* Hf1 Ni1 Si2 Ti1 [I$\bar{4}$m2, no. 119]: DFT-PBEsol K$_0$ 157 GPa
* GaTe [R-3m]: rVV10 (remark: doubtful: it relaxed to a cell whose proportions differ from the given one's by over 8%) K$_0$ 27 GPa; vs measured: GaTe (C2/m): bulk modulus = 30 GPa (lattice constants under pressure)